Computed values

crystal  symmetry  system  functional  remark  result  measured
Ni3Si4  P-1, No. 2  -  GGA-PBEsol  -  DOS near EF (about ±0.4 eV) 0.324 states/eV per atom  -
1T-TiTe2  P-3m1  Al substituting for Ti, 1 in 9  rVV10  -  DOS near EF (about ±0.4 eV) 0.532 states/eV per atom  -
Ba3Ga2Si4  C2/m, No. 12  -  r²SCAN  -  unit-cell parameter a 12.58 Å; unit cell dimension b 4.208 Å; c 8.865 Å  -
YbCr2Si2  I4/mmm, No. 139  (100) surface, 3.7 Å film  GGA-PBEsol  -  mean nearest-neighbor separation 2.445 Å; slab thickness between the outermost nuclei 2.344 Å; shortest nearest-neighbor distance 2.269 Å  -
CsCo2Se2  I4/mmm, No. 139  -  GGA-PBEsol  -  DOS near EF (about ±0.4 eV) 0.864 states/eV per atom; spin polarisation of the electronic states near the Fermi level 23.56 %; largest local magnetic moment (spin contribution) 0.747 μB  ordered moment = 0.52 μB (single crystal, for Co, SQUID-VSM magnetisation)
RbMnAs  P4/nmm, No. 129  neutral Mn-on-As antisite defect (Mn_As), 24-atom cell, from the pure elements  optB88-vdW  doubtful: it includes the strain energy of another functional's geometry  energy of formation 4.21 eV  -
Y2GaGe2  C2/m  -  GGA-PBEsol  -  DOS near EF (about ±0.4 eV) 0.477 states/eV per atom; polycrystalline shear modulus in the Voigt-Reuss-Hill approximation 48.99 GPa; Hill-averaged Young's modulus 122.8 GPa; VRH Poisson's ratio 0.253; longitudinal acoustic velocity (polycrystalline average) 4.867 km/s; isotropic aggregate VS 2.798 km/s  -
ordered Cd0.375Zn0.625Se0.5Te0.5  Cm, No. 8  Li dopant on a Cd site (Li_Cd) (site 1 of 3), 1 in 9  GGA-PBEsol  doubtful  total spin moment ms of the cell 0.162 μB; largest local magnetic moment (spin contribution) 0.027 μB  -
FrICl2  R-3m, No. 166  -  SG4  -  heat of formation -1.13 eV per atom  -
K2S2O5  P2_1/m, No. 11  -  SevenNet-l3i5 (machine-learned potential)  -  heat of formation -1.61 eV per atom  formation enthalpy = -1534 kJ/mol (298 K)
Ti2MnF9  P-3m1  -  r2SCAN+rVV10  doubtful: it includes the strain energy of another functional's geometry  heat of formation -3.50 eV per atom  -
NbAu2  P6/mmm  Pt substituting for Au, 5.56% Pt  r²SCAN  -  DOS near EF (about ±0.4 eV) 0.321 states/eV per atom  -
K7TaAs4  Pmn2_1, No. 31  neutral K-site vacancy (V_K) (9-fold site), 24-atom cell  r2SCAN+rVV10  -  total spin moment ms of the cell 0.993 μB; largest local magnetic moment (spin contribution) 0.178 μB  -
AuInSb  P3m1  (11-20) surface, 12.2 Å film  r2SCAN+SOC  -  work function φ 4.51 eV  -
Ba4Rh2AgAuN2  I4/mmm, No. 139  -  r²SCAN  -  isotropic aggregate VS 2.001 km/s; θD from elastic constants 227.2 K  -
CrWN2  Cm, No. 8  Mo dopant on a W site (Mo_W), 1 in 8  HSE  doubtful: it includes the strain energy of another functional's geometry  ΔE_sub -0.24 eV  -
YTi2Co2  I4/mmm, No. 139  Cu dopant on a Co site (Cu_Co), 1 in 10  rMS-RPBEl  doubtful: it includes the strain energy of another functional's geometry  ΔE_sub 0.53 eV  -
LaYSbBi  R3m, No. 160  Se dopant on a Sb site (Se_Sb), 1 in 7  r²SCAN  doubtful  ΔE_sub -1.53 eV  -
LiBa3Ta2O9  P-3m1, No. 164  neutral O-site vacancy (V_O) (next to 1 Li and 1 Ta), 30-atom cell, from the pure elements  HSE  doubtful: it includes the strain energy of another functional's geometry  energy of formation -2.10 eV  -
Ta8Pt  I4/mmm, No. 139  -  PET-OMat-S (machine-learned potential)  -  stiffness matrix element C44 63.13 GPa; VRH Poisson's ratio 0.369; longitudinal acoustic velocity (polycrystalline average) 4.039 km/s; isotropic aggregate VS 1.841 km/s; θD from elastic constants 236.4 K  -
AuAg5  P4/mmm, No. 123  (110) surface, 8.2 Å film  r2SCAN+SOC  doubtful  DOS near EF (about ±0.2 eV) 0.307 states/eV per atom  -
Bi4Sb2S2Te7  P1, No. 1  2D form, 1 layer  HSE06+D3(BJ)  -  calculated band gap 1.21 eV  -
ordered TaW1.5Mo0.5N3  P3m1, No. 156  neutral Mo-site vacancy (V_Mo), 48-atom cell  HSE  -  DOS near EF (about ±0.4 eV) 0.342 states/eV per atom  -
Cu2CdSiS2Te2  Fmm2  (110) surface, 5.8 Å film  r²SCAN  -  mean nearest-neighbor separation 2.311 Å; slab thickness between the outermost nuclei 6.487 Å; shortest nearest-neighbor distance 2.069 Å  -
BaAgSi  Immm  neutral Ba vacancy, 24-atom cell, from the pure elements  r²SCAN  -  energy of formation 3.16 eV  -
Hf4MoC5  R-3m, No. 166  neutral C-site vacancy (V_C) (site 2 of 3), 30-atom cell, from the pure elements  r2SCAN+SOC  doubtful: it includes the strain energy of another functional's geometry  energy of formation 1.77 eV  -
Sc4Rh3Cu  P4/mmm, No. 123  -  SevenNet-l3i5 (machine-learned potential)  -  stiffness matrix element C44 35.39 GPa; VRH Poisson's ratio 0.382; longitudinal acoustic velocity (polycrystalline average) 4.905 km/s; isotropic aggregate VS 2.142 km/s; θD from elastic constants 280.0 K  -
rhombohedral lanthanum aluminate  -  vanadium dopant on a La site, 1 in 8  r²SCAN  doubtful  calculated largest gap near EF 2.071 eV  undoped LaAlO3 (perovskite, R-3c): band gap = 5.6 eV
Sr2IrGe  R3m, No. 160  Ni dopant on an Ir site (Ni_Ir), 14.3% Ni  vdW-DF3-opt1  -  DOS near EF (about ±0.4 eV) 0.823 states/eV per atom  -
CaZn2GaAl  I-4m2, No. 119  (100) surface, 4.1 Å film  r²SCAN  -  DOS near EF (about ±0.2 eV) 0.624 states/eV per atom  -
Ba3NF3  P2_1/m, No. 11  Se dopant on a N site (Se_N), 1 in 4  HSE  -  calculated largest gap near EF 1.306 eV; calculated gap between the highest occupied and lowest unoccupied levels 0.276 eV; total spin moment ms of the cell 1 μB; largest local magnetic moment (spin contribution) 0.029 μB  -
SnGe6Se5Te2  Imm2, No. 44  -  PET-OMat-S (machine-learned potential)  -  mean atomic volume 25.8 Å3/atom  -